orthorhombic PbCsBr3, biaxially strained by +2.4% in the (001) plane by DFT-PBEsol => volume per atom 38 Å^3/atom [experiment: unstrained PbCsBr3 (Pnma): volume = 39.66 Å³/atom (293 K, diffraction)]
monoclinic Si6C5Ge (Cm, No. 8), biaxially strained by -3% in the (010) plane by DFT-PBEsol => volume per atom 11 Å^3/atom
trigonal Sn6Cu5Pd (P-3m1, No. 164) by DFT-r2SCAN => volume per atom 19 Å^3/atom
cubic BiMg2 (Fm-3m, No. 225) by DFT-PBE => volume per atom 30 Å^3/atom
trigonal VZrN2 (P-3m1, No. 164) by SevenNet-l3i5 (machine-learned potential) => volume per atom 11 Å^3/atom
WMoN2 (R3) by MACE-MPA-0 (machine-learned potential) => volume per atom 10 Å^3/atom
B20 CoSi (P213), +1% biaxial strain in the (001) plane by PET-OMat-S (machine-learned potential) => volume per atom 11 Å^3/atom
orthorhombic AlInPAs (Pmm2, No. 25) by DFT-PBE => volume per atom 25 Å^3/atom